First-principles data

Calculations on a random alloy of Lu0.25Sc0.75Ag4 in I4/m with r²SCAN yield a cell volume per atom of 18.0 Å³/atom. With r2SCAN+rVV10, we obtain for La2Al2I in P63/mmc a cell volume per atom of 29.4 Å³/atom. In experiments on it, the volume is 29.14 Å³/atom (diffraction). With r²SCAN, we obtain for tetragonal Hf4 N5 Sc1 in I4/m a cell volume per atom of 11.5 Å³/atom. With r²SCAN, we obtain for a randomly mixed alloy of Ba0.743Ca0.257F2 in Fm-3m a cell volume per atom of 18.1 Å³/atom.